Simulation summary

siderite (FeCO3) in R-3c was studied in DFT-PBE, where its ε(0) equals 13.2. As measured, it has a static permittivity of 6.78 (siderite, average value, mineral powder).
Within r²SCANh, CdMoTeO6 in P-421m, #113 is found to have a cell volume per atom of 14.1 Å³/atom. Experimentally, it has a volume of 14.07 Å³/atom (293 K, diffraction).
Within DFT-HSE06, Rh2S3 in Pbcn is found to have a cell volume per atom of 15.4 Å³/atom. Experiment gives Rh2S3 (Pbcn) a volume of 15.54 Å³/atom (diffraction).
Within DFT-HSE06, corundum-type V2O3 in R-3c is found to have a ΔEf of -2.77 eV atom⁻¹. As measured, it has a formation enthalpy of -296 kcal/mol (298 K).
CaF2 in Fm-3m, #225 (geometry optimized with r2SCAN) was studied in AFQMC (remark: in a supercell of 6 atoms, carried to the infinite crystal by the RPA), where its cell volume per atom equals 13.5 Å³/atom. Experimentally, CaF2 (Fm-3m) has a volume of 13.59 Å³/atom (diffraction).
Ba4Ag3Ge20 in Pm-3n, #223 was studied in rVV10, where its unit-cell parameter a equals 11.095 Å. In the lab, Ba4Ag3Ge20 (Pm-3n) shows a = 10.847 Å (clathrate type I, 298 K).
Within vdW-DF2, B2 RuAl is found to have a C33 of 275 GPa, a C44 of 98.2 GPa and a C66 of 98.2 GPa.
Sr3Cu2Sc2O5S2 in I4/mmm was studied in DFT-r2SCAN, where its cell volume per atom equals 15.3 Å³/atom. In the lab, Sr3Cu2Sc2O5S2 (I4/mmm) shows a volume of 15.42 Å³/atom (diffraction).
Within r²SCAN+D3, NaCl-type BaSe is found to have a C33 of 94.0 GPa, a C44 of 16.2 GPa and a C66 of 16.2 GPa.
WCl4 in C2/m, #12 was studied in DFT-r2SCAN, where its cell volume per atom equals 24.8 Å³/atom.
thenardite-type Cd2SiO4 was studied in PBE0, where its theoretical bandgap energy equals 3.95 eV.
Heusler Pd2TiSn was studied in vdW-DF-cx, where its ΔEf equals -0.63 eV atom⁻¹.
wittichenite BiCu3S3 was studied in DFT-PBEsol (remark: it relaxed far from the starting structure), where its highest zone-center phonon frequency with LO-TO splitting equals 355 cm^-1.
hexagonal MgB2 was studied in PET-OMATPES (a learned potential that was trained on r²SCAN), at its own relaxed structure and not DFT's, where its ΔEf equals -0.18 eV atom⁻¹. Measurements on it find a formation enthalpy of -55.66 kJ/mol, or -0.1923 eV/atom (calorimetry).
Within DFT-PBE, Ba2GdInSe5 in Cmc21, #36 is found to have a ΔEf of -1.65 eV atom⁻¹.
Within r²SCAN+rVV10, Na3Sn2ClF6 in R-3c, #167 is found to have a unit-cell parameter a of 5.672 Å and a c lattice constant of 42.277 Å. In experiments on it, a = 5.741, c = 43.503 Å (296 K, X-ray diffraction).